{"compound": "C4Cl3CoO4Si", "space_group": "#146", "system": "+1.5% axial strain in the [11-20] direction", "method": "rVV10", "V/N [Å3/atom]": 18.8}
{"compound": "La2Pd4Al3Si", "space_group": "P-4m2", "system": "+0.8% biaxial strain in the (100) plane", "method": "r2SCAN", "remark": "doubtful", "mean density of states in a window of roughly ±0.2 eV centred on E_F [states/eV per atom]": 0.582}
{"compound": "In4GaP5", "space_group": "#82", "method": "r2SCAN0", "computed minimum direct band gap [eV]": 2.502, "measured": "Ga0.2In0.8P (alloy, F-43m): band gap = 1.54 eV (single crystal, 300 K, direct, absorption)"}
{"compound": "LiNiO6I", "space_group": "#149", "method": "PBEsol+U", "C13 [GPa]": 16.51, "C33 [GPa]": 75.60, "C44 [GPa]": 10.87, "Poisson's ratio ν_H in the Hill approximation": 0.294}
{"compound": "NaMgSbCl6", "space_group": "#149", "method": "MACE-MPA-0+D3(BJ) (machine-learned potential)", "C44 [GPa]": 10.16, "Poisson's ratio ν_H in the Hill approximation": 0.298, "polycrystalline longitudinal sound velocity [km s⁻¹]": 3.748, "shear sound speed (polycrystalline) [km s⁻¹]": 2.012, "Debye temperature (elastic) [K]": 226.6}
{"compound": "Hg3P2", "space_group": "#137", "method": "PBEsol", "mass per unit volume [g/cm^3]": 9.166, "⟨d_NN⟩ [Å]": 2.501, "a-axis length [Å]": 8.924, "c-axis lattice parameter [Å]": 12.08, "mean radius of the first coordination shell around the mercury site [Å]": 2.631}
{"compound": "Hf3SSeTe4", "space_group": "#156", "system": "P = 8 GPa", "method": "rev-vdW-DF2", "computed band gap [eV]": 0.00}
{"compound": "TiAl5TaMn2", "space_group": "#8", "method": "optPBE-vdW", "mean density of states in a window of roughly ±0.2 eV centred on E_F [states/eV per atom]": 0.695}
{"compound": "VPt3Se6Te2", "space_group": "P3m1", "method": "r2SCAN+D3(BJ)", "remark": "doubtful: the cells may differ in a second way, such as a distortion that only some of them made, so their differences needn't come from the stated change", "mean density of states in a window of roughly ±0.4 eV centred on E_F [states/eV per atom]": 0.397}
{"compound": "Ba2Bi2O7", "space_group": "#12", "method": "MACE-MPA-0 (machine-learned potential)", "V/N [Å3/atom]": 22.9}
{"compound": "Cr4AgHgSe8", "space_group": "#216", "system": "magnetic configuration: parallel", "method": "HISS", "max. atomic spin moment m_s [μ_B]": 3.012}
{"compound": "Sc2RuPd", "space_group": "#225", "system": "lattice fixed to that of Sc2RuNi", "method": "LDA", "mean density of states in a window of roughly ±0.2 eV centred on E_F [states/eV per atom]": 0.368, "mean Fermi velocity ⟨v_F⟩ [10⁵ m/s]": 4.958}
{"compound": "HfTiSSe2Te", "space_group": "#6", "system": "+2.25% shear deformation between [001] and [010]", "method": "rev-vdW-DF2", "remark": "doubtful: the cells may differ in a second way, such as a distortion that only some of them made, so their differences needn't come from the stated change", "mean density of states in a window of roughly ±0.2 eV centred on E_F [states/eV per atom]": 0.205, "strain energy per atom [meV/atom]": 0.911}
{"compound": "KInBiH", "space_group": "P3m1", "method": "rev-vdW-DF2", "compression modulus [GPa]": 19}
{"compound": "C5H9NO6S", "space_group": "P-1", "system": "+3% uniaxial strain along [001], other dimensions held", "method": "LDA", "remark": "doubtful", "hole effective mass (harmonic mean over directions) [m_e]": 6.734}
{"compound": "GeH3Cl", "space_group": "Cmc21", "method": "GLLB-SC", "remark": "doubtful", "hole effective mass (harmonic mean over directions) [m_e]": 1.827}
{"compound": "KSbBr4", "space_group": "#12", "method": "PBEsol+D3", "V/N [Å3/atom]": 31.8}
{"compound": "monoclinic NaNiO2", "system": "(001) biaxial strain, ε = -0.75%", "method": "MACE-MPA-0 (machine-learned potential)", "V/N [Å3/atom]": 10.2, "measured": "unstrained NaNiO2 (C2/m): volume = 9.98 Å³/atom (diffraction)"}
{"compound": "PdNi2", "space_group": "#164", "system": "(0001) biaxial strain, ε = +1.5%", "method": "PBEsol", "V/N [Å3/atom]": 12.2}
{"compound": "Mg2ZnAs2", "space_group": "#72", "system": "+1.5% axial strain in the [001] direction", "method": "TM", "V/N [Å3/atom]": 19.3}
{"compound": "Al2O6BrCl", "space_group": "#160", "system": "lattice fixed to that of Tl2O6BrCl", "method": "r2SCAN0+SOC", "computed minimum direct band gap [eV]": 4.212}
{"compound": "BiNi2F9", "space_group": "#150", "method": "r2SCAN", "remark": "doubtful", "mean density of states in a window of roughly ±0.4 eV centred on E_F [states/eV per atom]": 0.191}
{"compound": "Sr2LaRuO6", "space_group": "P4/mmm", "method": "SevenNet-0 (machine-learned potential)", "V/N [Å3/atom]": 16.1}
{"compound": "In3Ga2AsSb4", "space_group": "R3m", "system": "+0.5% biaxial strain in the (0001) plane", "method": "PET-OMAD-S (machine-learned potential)", "V/N [Å3/atom]": 31.1}
{"compound": "MgCdTe2", "space_group": "#115", "method": "MS0", "V/N [Å3/atom]": 34.4}
{"compound": "Heusler MnRu2Sb", "method": "optB86b-vdW+SOC", "magnetization M [μB per atom]": 1.00}
{"compound": "K2PbBr6", "space_group": "#87", "method": "PBEsol", "lowest q = 0 optical phonon frequency ν_opt (minus sign if imaginary) [1/cm]": 20.22, "threshold energy for strong absorption (10 per micrometer) [eV]": 1.283, "reflectivity at 589 nm [%]": 10.43, "589 nm refractive index": 1.435, "optical extinction coefficient at a wavelength of 589 nm": 0.692, "193 nm refractive index": 1.725}
{"compound": "Au8Mg3", "space_group": "#12", "method": "PET-OMat-S (machine-learned potential)", "lowest q = 0 optical phonon frequency ν_opt (minus sign if imaginary) [1/cm]": 40.35}
{"compound": "Cd4ZnS5", "space_group": "R3m", "system": "+2.4% biaxial strain in the (0001) plane", "method": "vdW-DF2", "computed band gap [eV]": 1.15}
{"compound": "ZrTeSe4", "space_group": "#12", "method": "GW (G0W0 from r2SCAN)", "computed minimum direct band gap [eV]": 1.032}
{"compound": "MoSbF6", "space_group": "R-3", "method": "r2SCAN", "formation energy from the elements [eV atom⁻¹]": -2.47}
{"compound": "CaScSb2", "space_group": "#139", "system": "(001) biaxial strain, ε = +2.4%", "method": "r2SCAN+rVV10", "mean density of states in a window of roughly ±0.2 eV centred on E_F [states/eV per atom]": 0.668, "mean in-plane stress (negative in compression) [GPa]": 2.057}